{"compound": "CuNiGe3O8", "space_group": "Cm", "system": "-0.75% biaxial strain in the (100) plane", "method": "r²SCAN+rVV10", "maximum site-projected spin moment [Bohr magnetons]": 1.673, "energy relative to the unstrained structure [meV per atom]": 1.616, "direction-averaged in-plane stress σip (positive for tension) [GPa]": -3.412}
{"compound": "wurtzite CdO", "space_group": "P63mc", "system": "+4.5% biaxial strain in the (10-10) plane", "method": "HISS", "mean atomic volume [Å^3/atom]": 16.4, "observed": "unstrained CdO (Fm-3m): volume 12.95 Å³/atom (diffraction)"}